First-principles data

compound  symmetry  system  theory  remark  calculated band gap [eV]  measured
Si2GeO6  C2  -  PBE0@PBE  -  7.3  -
MgI2  R-3m  -  GW (G₀W₀@PBE)  -  4.9  -
PtNiSi2  Pmn21  under uniaxial strain of +1% in the [100] direction  DFT (PBEsol)  -  0.0  -
BiSbO4  I41/a  -  WC  -  2.2  -
BaAl2PbO6  P4/mmm  -  r2SCAN meta-GGA  -  0.0  -
CeTe3  -  sheet, +1% biaxial strain in its plane  DFT (PBE)  -  0.0  -
ScAl5N6  C2/m  +2% uniaxial strain along [010]  HSE06 hybrid DFT  -  3.8  -
ZrZn3  Fm-3m  -  r2SCAN meta-GGA  -  0.0  -
HfGeO4  Pmmn  -  DFT-LDA  -  1.6  -
YGa2AlN4  Pm  -  DFT-LDA  -  1.6  -
WMoS2Se2  Cm  (100) biaxial strain, ε = +1%  GW (G₀W₀@PBE)  -  1.1  WMoS2Se2 (alloy, P63/mmc): optical gap 1.74 eV (nanostructure, UV-Vis absorbance)
GeSb2SeTe3  Cm  (010) biaxial strain, ε = -3%  SCAN  -  0.0  -
SnO  Pmn21  +2% uniaxial strain along [001]  PBE+D3(BJ)  -  1.3  unstrained SnO (P4/nmm): band gap 0.7 eV (indirect, approximate)
SbSBr  Pnma  (001) plane strained biaxially by +2.25%, remaining dimensions unchanged  GLLB-SC  -  2.8  unstrained SbSBr (Pnma): optical gap 2.22 eV (optical absorption)
Bi2Te2S  R-3m  +1.6% biaxial strain in the (0001) plane, other dimensions held  revPBE+D3(BJ)  doubtful: the gap is so narrow that the bands may be crossed or inverted  0.1  unstrained Bi2Te2S (R-3m): band gap 0.22 eV (polycrystal, from the Seebeck coefficient against temperature)
CsSnI2Br  Imma  C2/m site ordering  PBE0@PBE  -  1.3  CsSnI2Br (phase not stated): optical gap 1.37 eV (Tauc plot)